{"compound": "NiCrCl6", "space_group": "P-31m", "method": "r2SCAN+U+rVV10", "imaginary dielectric function ε2 (interband only) at 3 eV": 1.3, "imaginary dielectric function ε2 (interband only) at 5 eV": 5.3}
{"compound": "Sr6PdP2N", "space_group": "P21/c", "method": "r2SCAN+rVV10", "per-atom electron population of the occupied Pd(4d) states": 9.8, "Pd 4d-band center vs. VBM (occupied states) [eV]": -2.92, "per-atom electron population of the occupied P(3p) states": 4.9, "P 3p-band center vs. VBM (occupied states) [eV]": -2.24, "per-atom electron population of the occupied N(2p) states": 4.8, "N 2p-band center vs. VBM (occupied states) [eV]": -2.04}
{"compound": "C8H22I6N2Sn2", "space_group": "C2/c", "method": "HSE06 hybrid DFT", "theoretical electronic band gap [eV]": 3.0}
{"compound": "Ba4Pt3O9", "space_group": "P1", "method": "r2SCAN meta-GGA", "K0 [GPa]": 101}
{"compound": "ZrTi2In5", "space_group": "I4/mmm", "method": "r2SCAN meta-GGA", "average Bader volume of Zr [Å3]": 17.5, "average Bader volume of Ti [Å3]": 14.0, "average Bader volume of In [Å3]": 23.8}
{"compound": "MgCoSiO4", "space_group": "Pnma", "method": "r2SCAN+U shifted to the HSE06 gap", "long-wavelength index of refraction": 1.72, "ε∞": 2.97, "index of refraction at 589 nm": 1.74, "double refraction at long wavelengths": 0.050, "optical anisotropy Δn (589 nm)": 0.053, "νd": 57}
{"compound": "MnPdRhSe4", "space_group": "Cm", "method": "r2SCAN meta-GGA", "per-atom electron population of the occupied Se(4p) states": 4.5, "Se 4p-band center vs. EF (occupied states) [eV]": -3.92}
{"compound": "Ta5Cr4Al", "space_group": "P4/mmm", "method": "r2SCAN meta-GGA", "average Bader volume of Ta [Å3]": 16.8, "average Bader volume of Cr [Å3]": 13.4, "average Bader volume of Al [Å3]": 13.8}
{"compound": "Fe13Ge2", "space_group": "P-1", "method": "r2SCAN meta-GGA", "Fe 3d partial density of states at the Fermi level per eV per Fe atom": 0.47, "Ge 4s partial density of states at the Fermi level per eV per Ge atom": 0.048, "Ge 4p partial density of states at the Fermi level per eV per Ge atom": 0.22}
{"compound": "SrCaCdP2", "space_group": "Cmc21", "method": "r2SCAN+rVV10", "electron effective mass along a [m_e]": 0.18, "electron effective mass along the c axis [m_e]": 0.98, "electron effective mass along the b axis [m_e]": 1.2}
{"compound": "Ca2Al2Se5", "space_group": "P-3m1", "method": "r2SCAN+rVV10", "cell volume per atom [Å^3/atom]": 26}
{"compound": "HfTi6Bi", "space_group": "Amm2", "method": "r2SCAN meta-GGA", "Drude plasma frequency [eV]": 1.39, "vF,rms [×10⁵ m/s]": 1.14, "electrical resistivity times electron MFP [×10⁻¹⁶ Ω m²]": 32.4, "smallest intraband plasma frequency [eV]": 1.29, "maximum plasma energy ħω_p [eV]": 1.54, "ρλ along the most favorable axis [×10⁻¹⁶ Ω m²]": 29.4}
{"compound": "Mg2GaPN4", "space_group": "Pmn21", "method": "r2SCAN meta-GGA", "K0 [GPa]": 171}
{"compound": "orthorhombic potassium magnesium chloride", "method": "r2SCAN shifted to the HSE06 gap", "long-wavelength index of refraction": 1.67, "ε∞": 2.78, "index of refraction at 589 nm": 1.69, "double refraction at long wavelengths": 0.001, "optical anisotropy Δn (589 nm)": 0.001, "νd": 50}
{"compound": "Tl3CeSb2Se6", "space_group": "C2/m", "method": "r2SCAN+rVV10", "μ_Ce [μ_B]": 1.02}
{"compound": "Cu6InO8", "space_group": "Fm-3m", "method": "r2SCAN meta-GGA", "ε′(633 nm)": 3.0, "Im(ε) at 633 nm": 2.7}
{"compound": "C12H16Cl2O3S", "space_group": "P-1", "method": "r2SCAN+rVV10", "per-atom electron population of the occupied C(2p) states": 2.9, "C 2p-band center vs. VBM (occupied states) [eV]": -4.18, "per-atom electron population of the occupied H(1s) states": 0.7, "H 1s-band center vs. VBM (occupied states) [eV]": -4.71, "per-atom electron population of the occupied O(2p) states": 4.7, "O 2p-band center vs. VBM (occupied states) [eV]": -3.32}
{"compound": "LaPt4In", "space_group": "Cmmm", "method": "r2SCAN meta-GGA", "hyperbolic bandwidth [eV]": 0.00, "⟨ε2^inter⟩ (800–2500 nm)": 38}
{"compound": "CaMg14TiO16", "space_group": "Pmmm", "method": "r2SCAN+U", "mean net atomic charge of Ca from Bader analysis [e]": 1.47, "mean net atomic charge of Mg from Bader analysis [e]": 1.74, "mean net atomic charge of Ti from Bader analysis [e]": 1.52, "mean net atomic charge of O from Bader analysis [e]": -1.71}
{"compound": "ScTi2In", "space_group": "Ama2", "method": "r2SCAN meta-GGA", "total magnetic moment per atom [μB/atom]": 1.0}
{"compound": "CsTl(BH4)2", "space_group": "R-3m", "method": "r2SCAN meta-GGA", "n-type DOS effective mass [m_e]": 2.3, "Nc at 300 K [per cm³]": 8.5e+19, "energy offset of the second conduction band from the first [eV]": 0.63, "hole mass [m_e]": 2.6, "density of states effective mass of holes [m_e]": 7.9, "valence-band effective DOS at 300 K [per cm³]": 5.6e+20}
{"compound": "ZrTi5Fe6", "space_group": "Cmmm", "method": "r2SCAN meta-GGA", "optical reflectivity R at 450 nm [%]": 59, "optical reflectivity R at 550 nm [%]": 58, "optical reflectivity R at 633 nm [%]": 58, "optical reflectivity R at 650 nm [%]": 58}
{"compound": "niobium dioxide", "space_group": "C2", "observed": "NbO2 (I41/a): volume 11.71 Å³/atom (diffraction)", "method": "r2SCAN meta-GGA", "cell volume per atom [Å^3/atom]": 13}
{"compound": "CaAuSi", "space_group": "P-6m2", "method": "r2SCAN meta-GGA", "density of states at the Fermi level [per eV per atom]": 0.39}